First-principles data

Sn<sub>3</sub>TeSe<sub>5</sub> (R3) (+1.5% biaxial strain in (0001), no Poisson relaxation) was studied in r2SCAN+rVV10+SOC, where its energy relative to the unstrained cell equals 4.866 meV/atom and its mean in-plane stress, positive in tension equals 1.831 GPa. Within MACE-MPA-0 (machine-learned potential), K<sub>3</sub>BAsP (Cc) is found to have a shear modulus (Hill average) of 8.25 GPa, a Young's modulus (Hill average) of 21.61 GPa, a highest zone-centre vibration of the computed cell of 1031 cm⁻¹, an energy of mixing from K3BP2 and K3BAs2 in the C2/c structure of -3.305 meV/atom, a Poisson's ratio (Hill average) of 0.309 and a longitudinal speed of sound in a polycrystal of 3.725 km/s. In experiments on ScS (Fm-3m), the volume is 17.23 Å³/atom (diffraction). Within LDA, rock-salt ScS (Fm-3m) is found to have a volume of 16.6 Å³/atom. rhombohedral HgSc4As4Se (R3m) was studied in HSE, where its energy of formation equals -0.96 eV/atom. MgAg2GeSSe3 (Cm) was studied in HLE17 (remark: doubtful), where its hole mass (harmonic mean over directions) equals 0.524 m_e. Within GGA-PBEsol, arsenopyrite-type IrN<sub>2</sub> ((010) plane strained biaxially by -1.2%) is found to have a calculated band gap of 0.52 eV. RhAg<sub>4</sub> (I4/m) (+2.4% [001] uniaxial strain) was studied in BLYP, where its density of states within about 0.2 eV of the Fermi level equals 0.517 states/eV per atom, its energy relative to the unstrained cell equals 1.553 meV/atom and its uniaxial stress, positive in tension equals 1.177 GPa. Y<sub>2</sub>Co<sub>2</sub>RhPb (C2/m) was studied in vdW-DF-cx, where its calculated band gap equals 0.00 eV. Sc2ZrIn (P4/mmm) (-1% biaxial strain in the (001) plane) was studied in HSE, where its volume equals 23.1 Å³/atom. Within r2SCAN+D3(BJ)-ATM, SnC (P4<sub>2</sub>/mnm) (+1% [001] uniaxial strain, lateral dimensions fixed) (remark: without LO-TO splitting) is found to have a top optical phonon of 691 cm-1. InGa<sub>2</sub>Al<sub>2</sub>P<sub>5</sub> (Imm2) was studied in GGA-PBEsol, where its long-wavelength refractive index (mean over directions) equals 3.124. Within r²SCAN, Li<sub>6</sub>Au<sub>2</sub>IBr<sub>3</sub> (C2) is found to have a volume of 21.3 Å³/atom.